Simulation summary

zirconium disulphide, free-standing 2D crystal, -1.5% uniaxial strain along a shortest lattice vector by WC (remark: without LO-TO splitting) => highest phonon wavenumber at q = 0 (without LO–TO splitting) 349 cm^-1
2H-AgCoO2 [P63/mmc], +2.25% biaxial strain in the (0001) plane, other dimensions held by r2SCAN (remark: without LO-TO splitting) => highest phonon wavenumber at q = 0 (without LO–TO splitting) 650 cm^-1
CuInF4 [Cmmm, no. 65] by SevenNet-l3i5 (machine-learned potential) (remark: without LO-TO splitting) => highest phonon wavenumber at q = 0 (without LO–TO splitting) 366 cm^-1
Pb4S2TeSe [Pm, no. 6] by LDA (remark: without LO-TO splitting) => highest phonon wavenumber at q = 0 (without LO–TO splitting) 219 cm^-1
Fe4Co3Ni [Cmmm, no. 65] by MACE-MPA-0 (machine-learned potential) (remark: without LO-TO splitting) => highest phonon wavenumber at q = 0 (without LO–TO splitting) 259 cm^-1
Mg3PbS4 [Pm-3m] by PBE (remark: without LO-TO splitting) => highest phonon wavenumber at q = 0 (without LO–TO splitting) 251 cm^-1
WSeTe, sheet, -2% biaxial strain in its plane by Stillinger-Weber (force field) (remark: without LO-TO splitting) => highest phonon wavenumber at q = 0 (without LO–TO splitting) 342 cm^-1
H4NF [P63mc] by LDA (remark: without LO-TO splitting) => highest phonon wavenumber at q = 0 (without LO–TO splitting) 3058 cm^-1; vs measured: highest zone-centre phonon 2876 cm⁻¹ (powder, Raman spectroscopy)